Calculated properties

* Cl₆IP (P4̄2₁m, no. 113), at 2 GPa: rev-vdW-DF2 median energy of the optical transitions 6.506 eV
* Cd₅SSeTe₃ (Cm, no. 8), +4.5% biaxial strain in the (001) plane, other dimensions held: GGA-PBEsol mean in-plane stress, positive in tension 3.679 GPa
* C8H6Br4 (P-1), at 2 GPa: rVV10 theoretical smallest direct gap 2.761 eV
* Np2Ni2In (P4/mbm), +1.2% uniaxial strain along [110]: GGA-PBEsol (remark: not the ground state) theoretical band gap 0.0 eV
* ilmenite-type LiNbO3 (R-3), +1.5% uniaxial strain along [1-100]: HSE06 hybrid DFT theoretical smallest direct gap 5.557 eV, energy relative to the unstrained cell 1.044 meV/atom, uniaxial stress, positive in tension 2.208 GPa; vs observed: unstrained LiNbO3 (R3c): smallest direct gap 3.9 eV (single crystal, 298 K, direct transition)
* Cr₃Fe (Cmcm, no. 63), -2.4% biaxial strain in the (001) plane, other dimensions held: r2SCAN meta-GGA (remark: doubtful) spin polarisation near the Fermi level 67.03 %, largest spin moment on one atom 1.958 μB, energy relative to the unstrained cell 84.19 meV/atom, mean in-plane stress, positive in tension -24.61 GPa
* Cd₃S₂Te₂Zn (R3m, no. 160): r²SCAN+rVV10 volume 28 Å³/atom
* CoCu₁₀FePd₄ (C2/m, no. 12), on the lattice of FeCoPd4Ni10: HSE12s theoretical band gap 0.0 eV
* C₁₂H₁₄N₄O₂ (P2₁/c, no. 14), at 1.5 GPa: rVV10 volume 8 Å³/atom; vs observed: C12H14N4O2 (P21/c) at ambient pressure: volume 9.33 Å³/atom (288 K, diffraction)
* GeN₈Si₄Sn (I4̄, no. 82): HSE06 hybrid DFT volume 11 Å³/atom
* Ni2CuAl5 (P2): SevenNet-l3i5 (machine-learned potential) (remark: without LO-TO splitting) highest zone-center phonon frequency 447 cm-1
* Ba₃O₉Ti₂Zr (Pmm2, no. 25), +1% biaxial strain in the (010) plane: r2SCAN meta-GGA mean electron effective mass 0.83 m_e
* FeMgPd₆ (P4/mmm, no. 123), -2% biaxial strain in the (001) plane: PBEsol+SOC net magnetic moment 0.5 μB/atom
* HfSi5N8 (I-4): GFN1-xTB (tight binding) volume 11 Å³/atom
* BaMoO₄ (barium molybdate(VI)) (I4₁/a, no. 88), at 16 GPa: GGA-PBEsol (remark: doubtful) hole mass (harmonic mean over directions) 2.593 m_e
* C₆F₈O₄ (P1̄, no. 2): HSE06+D3(BJ) lowest optical phonon at the zone centre (negative if imaginary) 33.66 cm⁻¹
* Ge₅Pb (P2₁/m, no. 11): TM (remark: doubtful: it includes the strain energy of another functional's geometry) formation energy 0.2 eV/atom
* GeV₃ (Cmcm, no. 63): optB88-vdW density of states within about 0.2 eV of the Fermi level 0.772 states/eV per atom
* SnPtO4 (Cmmm): GGA-PBEsol volume 11 Å³/atom
* FeMnSe₃ (P2₁/m, no. 11): GGA-PBEsol theoretical band gap 0.0 eV
* S₂Sc₂Se (R3̄m, no. 166): DFT-LDA hole mass (harmonic mean over directions) 0.366 m_e
* BrH₂La (R3̄m, no. 166), +0.75% shear strain between [11-20] and [0001]: r²SCAN+D3(BJ) hole mass (harmonic mean over directions) 0.564 m_e, energy relative to the unstrained cell 0.041 meV/atom, shear stress 0.079 GPa
* AgCuS₃Sc₂Te (Cm, no. 8): sX-LDA theoretical band gap 1.9 eV
* Al₃GaN₂P₂ (P3m1, no. 156), +0.75% biaxial strain in the (11-20) plane: MACE-MPA-0 (machine-learned potential) volume 16 Å³/atom
* Mo5Ge3 (I4/mcm), +1.5% uniaxial strain along [001], other dimensions held: PET-OMAD-S (machine-learned potential) energy relative to the unstrained cell 3.626 meV/atom, uniaxial stress, positive in tension 5.120 GPa
* GaO₆Y₃ (Cmc2₁, no. 36), at 10 GPa: HLE17 median energy of the optical transitions 10.00 eV
* Cs₄F₁₀TiV (C2/m, no. 12): N12 theoretical band gap 0.0 eV
* HgTe₇Zn₆ (I4̄m2, no. 119): GGA-PBEsol theoretical smallest direct gap 0.790 eV
* CdSb₂ (P3̄m1, no. 164): DFT-LDA elastic Debye temperature 195.9 K
* beta-titanium: DFT-LDA density of states within about 0.2 eV of the Fermi level 2.285 states/eV per atom, mean Fermi velocity 2.995 10⁵ m/s
* monoclinic niobium(IV) telluride, +2.25% uniaxial strain along [010]: DFT-LDA volume 26 Å³/atom; vs observed: unstrained NbTe2 (C2/m): volume 26.20 Å³/atom (diffraction)
* Sc3Fe2Co6Ni (R-3m): PBEsol+DMFT largest lasting moment of a d shell in the paramagnet 1.333 μB, largest instantaneous moment of a d shell 2.136 μB, mass enhancement of the quasiparticles 2.100